Calculated properties

compound	space group	system	method	calculated band gap [eV]	measured
Ga2TeSe	P63mc	-	rev-vdW-DF2	0.32	GaTe0.5Se0.5 (alloy, monoclinic, C2/m): band gap 1.8 eV (nanostructure, photoluminescence)
BCr	-	(001)-oriented film, ~9 Å thick, outermost Cr replaced by W	r2SCAN	0.00	-
S4Se2W3	Cm, No. 8	-	HSE06	1.35	-
Cd2SSe2Zn	Cm, No. 8	(010) surface plane, thickness t = 4.2 Å	HSE06@PBE	2.98	-